Computed values

crystal & space group & functional & volume [Å³ per atom] & experimental value \\
\hline
CuSe & #164 & r2SCAN meta-GGA & 19.7 & CuSe (P63/mmc): volume = 19.31 Å³/atom (diffraction) \\